{"formula": "LuAlO3", "sg": "P63/mmc", "xc": "PET-MAD-S 1.6 (machine-learned potential)", "volume [Å³ per atom]": 11}
{"formula": "Ga3AlO6", "sg": "Cm", "case": "(001) biaxial strain, ε = +3%", "xc": "DFT-PBEsol", "volume [Å³ per atom]": 11}
{"formula": "Zn2SeS", "sg": "P-4m2", "xc": "Stillinger-Weber (force field)", "volume [Å³ per atom]": 21}
{"formula": "PbF2", "sg": "Fm-3m", "case": "+1.2% biaxial strain in the (001) plane", "xc": "DFT-PBEsol", "volume [Å³ per atom]": 17, "experiment": "unstrained PbF2 (Fm-3m): volume 18.02 Å³/atom (diffraction)"}
{"formula": "diamond cubic Si", "xc": "DFT-PBE", "volume [Å³ per atom]": 20, "experiment": "volume 20.02 Å³/atom (298 K, diffraction)"}
{"formula": "WTi2VS8", "sg": "Cmm2", "case": "(001) biaxial strain, ε = +2.4%", "xc": "DFT-r2SCAN", "volume [Å³ per atom]": 19}
{"formula": "TiGeSiO6", "sg": "P2", "case": "(001) biaxial strain, ε = -3%", "xc": "rigid-ion Morse (force field)", "volume [Å³ per atom]": 16}
{"formula": "Ta4NbVN6", "sg": "P-6", "case": "at 7.5 gigapascals", "xc": "PET-OMAD-S (machine-learned potential)", "volume [Å³ per atom]": 11}